Computed values

compound	symmetry	system	method	result	measured
trigonal PbZrCl2	P-3m1, trigonal	-	r2SCAN+rVV10	spectral bandwidth of optical hyperbolicity 0.68 eV; C* value in CIELAB colour space 7; CIELAB L* 74; a* -4; CIELAB yellow-blue coordinate b* -5; lowest plasma energy ħω_p over all polarisations 0.01 eV	-
cubic LiTiCoSi	F-43m, cubic	-	r2SCAN+rVV10	D_calc 5.12 g/cm³; formation energy ΔE_cp relative to the most competing phases -12 meV atom⁻¹; E_coh 4.68 eV atom⁻¹	-
monoclinic AgNO3·H2O	C2, monoclinic	-	r2SCAN+rVV10	CBM effective mass 0.99 m0	-
ZnBe3Te4	P-43m	-	r2SCAN meta-GGA	calculated VBM–CBM gap 2.26 eV	-
rhombohedral Th2SnPo	R-3m, rhombohedral	-	r2SCAN meta-GGA	ω_log (r2SCAN) 7.2 meV; λ_ep⟨(ħω)²⟩ with the r²SCAN functional 26 meV²	-
orthorhombic BaTaNbO6	Pmc2_1, orthorhombic	-	r2SCAN meta-GGA	atomic volume 13.9 Å³ per atom	-
orthorhombic YPtIn2	Cmcm, orthorhombic	-	r2SCAN meta-GGA	mean absorption cross section per unit volume of a small sphere in water at wavelengths from 700 to 1350 nm 5.2 μm² per μm³; mean absorption cross section per unit volume of a small sphere in water at wavelengths from 400 to 700 nm 15.8 μm² per μm³	-
NaCoO2	P63/mmc	temperature: 300	Boltzmann equation in PET-MAD, on a structure that the potential relaxed and DFT didn't	average κ_L at 300 K (MLIP, BTE) 31.38 W/m·K; MLIP-BTE average κ_lat at 300 K with no isotope scattering 31.41 W/m·K; MLIP-BTE ratio of four-phonon to total scattering for heat-conducting modes at T = 300 K 6 %; mean free path above which phonons carry half of the heat at 300 K (Boltzmann transport, machine-learned potential) 24.3 nm	NaCoO2 (R-3m): thermal conductivity 37 W/(m K) (in the basal plane, 300 K)
monoclinic NaSbO2 (sodium metaantimonite)	P2_1/m, monoclinic	-	HSE06+D3	calculated VBM–CBM gap 2.84 eV	-
CsNb2O5(OH)	Cc	-	r2SCAN meta-GGA	magnetic moment per atom 0.00 μ_B/atom	-
orthorhombic NbPS	Immm, orthorhombic	-	DFT (PBEsol)	minimum eigenvalue of the electron-phonon resistivity tensor ρ_e-ph at 300 K 127.19 μΩ cm; resistivity anisotropy ρ_max/ρ_min 2.60; resistivity of a square wire of width 8 nm at 300 K 141.6 μΩ cm	-
hexagonal KNaTe	P6_3mc, hexagonal	-	r2SCAN meta-GGA	D_calc 3.16 g/cm³; formation energy ΔE_cp relative to the most competing phases 40 meV atom⁻¹; E_coh 2.57 eV atom⁻¹	-
hexagonal KZnP	P6_3/mmc, hexagonal	-	HSE06 hybrid DFT	calculated minimum vertical gap between the valence and conduction bands 1.62 eV; D_calc 3.04 g/cm³; formation energy ΔE_cp relative to the most competing phases -92 meV atom⁻¹	-
LaBi(BO3)2	P1	-	r2SCAN meta-GGA	calculated VBM–CBM gap 3.72 eV	-
tetragonal CsBr2F	P4/mmm, tetragonal	-	optB86b-vdW	atomic volume 32.6 Å³ per atom	-
tetragonal Cs2AgPbBr2Cl4	I4/mmm, tetragonal	-	linear response in r2SCAN	electron-phonon coupling parameter λ_el-ph 0.42	-
hexagonal NbBeSi	P6_3/mmc, hexagonal	-	DFT (PBEsol)	electron-phonon-coupling-weighted log-average phonon energy 22.4 meV; intrinsic London penetration depth 45 nm; superconducting coherence length in the clean limit 1682 nm; product λ⟨ω²⟩ of EPC constant and mean square phonon frequency 369 meV²	-
tetragonal BaZn2SnBi	P4/nmm, tetragonal	-	r2SCAN+rVV10	ΔH_f -0.48 eV atom⁻¹	-
orthorhombic AuTl2As	Cmcm, orthorhombic	-	r2SCAN meta-GGA	calculated VBM–CBM gap 0.00 eV	-
rhombohedral LuAgSe2	R3m, rhombohedral	-	DD-r2SCANH with spin-orbit coupling	energy by which the lowest direct gap exceeds the band gap with the DD-r2SCANH functional 0.38 eV	-
rhombohedral Lu3Nb2C5	R-3m, rhombohedral	-	a learned potential, Reuss's bound at 300 K, on a structure that the potential relaxed and DFT didn't	Reuss bulk modulus at 300 K from a machine-learning interatomic potential 202.3 GPa	-
rhombohedral Ba2ThMn2As4	R-3m, rhombohedral	-	r2SCAN meta-GGA	site magnetic moment (max.) 4.11 μB; saturation magnetization 0.00 T; E(lowest non-FM order) − E(FM) -250 meV per magnetic atom	-
orthorhombic Ag2SrSiTe4	I222, orthorhombic	-	r2SCAN meta-GGA	D_calc 5.64 g/cm³; formation energy ΔE_cp relative to the most competing phases 14 meV atom⁻¹; E_coh 3.23 eV atom⁻¹	-
Ni2CoO4	Cmmm	-	r2SCAN meta-GGA	atomic volume 9.5 Å³ per atom	-